Computed values

When hexagonal Ta6SiC2 [P-6] is calculated with DFT (PBEsol), the average volume per atom is 14.0 A^3/atom.
When Hf5Mn4Cu [P4/mmm] is calculated with r2SCAN meta-GGA (remark: doubtful; without LO-TO splitting), the ω_max(Γ) is 181 1/cm.
When monoclinic Y2C3N6 [C2/m] (-1.2% (001) biaxial strain) is calculated with PET-OMat-S (machine-learned potential), the strain energy is 1.809 meV atom⁻¹ and the mean biaxial stress (tension positive) is -1.933 GPa.
When B20 RhSn is calculated with DFT (PBEsol), the mean density of states in a window of roughly ±0.2 eV centred on E_F is 0.285 states/eV per atom.
When W3MoSi8 [Cmmm] (+3.6% biaxial strain in the (010) plane) is calculated with r2SCAN meta-GGA, the longest Si–X distance (X = first-shell neighbor) is 2.700 angstrom and the strain perpendicular to the (010) plane is -1.042 %.
When hexagonal Ti2MoTe6 [P-6m2] is calculated with r2SCAN meta-GGA, the calculated bandgap is 0.00 eV.
When hexagonal Pd7Ge3Si [P-6m2] is calculated with HSE06 hybrid DFT, the calculated bandgap is 0.00 eV.
When tetragonal HfCdMg2 [P4/mmm] is calculated with DFT-LDA, the mean density of states in a window of roughly ±0.2 eV centred on E_F is 0.662 states/eV per atom and the mean Fermi speed is 4.458 10⁵ m/s.
When SnPb7Se4Te4 [Pm] (-0.8% biaxial strain in the (010) plane) is calculated with r²SCAN+rVV10, the average volume per atom is 31.0 A^3/atom.
We ran PET-OMat-S (machine-learned potential) on tetragonal CaLaRu4Ge4 [P4/mmm] and found that its formation energy is -0.58 eV/atom.
When Rh2Sn3Pb [Fmm2] is calculated with optB86b-vdW, the mean density of states in a window of roughly ±0.2 eV centred on E_F is 0.435 states/eV per atom.
We ran vdW-DF2 on orthorhombic Zr2NiSi3 [Fmmm] and found that its formation energy is -0.48 eV/atom.
When tetragonal HgCoC4N4Se4 [I-4] (-1.6% (001) biaxial strain) is calculated with HSE06 hybrid DFT, the electron effective mass is 3.64 m0.
When hexagonal RbCdCO3H [P-6m2] (in the unit cell of KCdCO3H) is calculated with r2SCAN meta-GGA (remark: doubtful), the harmonic average of the effective mass of holes over crystal directions is 3.852 m0.
We ran r2SCAN meta-GGA on orthorhombic Tl2CrFCl3 [Immm] and found that its maximum local spin moment is 3.272 μ_B.
Experimentally, Li3TaO4 (C2/c) has a smallest direct gap of 4.85 eV (diffuse reflectance). When beta-lithium orthotantalate [C2/c] is calculated with PBE0, the calculated E_g^dir is 6.980 eV.
When hexagonal USi2 (uranium disilicide) [P6/mmm] is calculated with DFT (PBEsol), the calculated bandgap is 0.00 eV.
We ran PBEsol+D3 on N [P63/mmc] (+1% biaxial strain in the (0001) plane) and found that its electron effective mass is 1.83 m0.
When trigonal Ca2SnTe3 [P-3m1] is calculated with r²SCAN50, the average volume per atom is 32.5 A^3/atom.
When rhombohedral Ca2AuO2Cl [R-3m] (-2% (0001) biaxial strain) is calculated with r2SCAN meta-GGA, the calculated bandgap is 3.39 eV.
We ran GFN1-xTB (tight binding) on zinc-blende AlAs [F-43m] (-1% biaxial strain in the (001) plane) and found that its strain energy is 1.093 meV atom⁻¹ and its mean biaxial stress (tension positive) is -0.824 GPa.
We ran PET-OMat-S+D3(BJ) (machine-learned potential) on trigonal Hf2Sn3S4Se6 [P3m1] (+0.75% (0001) biaxial strain) and found that its average volume per atom is 24.2 A^3/atom.
When tetragonal FePdTi2 [P4/mmm] is calculated with vdW-DF-cx, the magnetic moment per atom is 0.08 μB per atom.
We ran r2SCAN meta-GGA on monoclinic NbAu3Ni [C2/c] and found that its average volume per atom is 16.1 A^3/atom.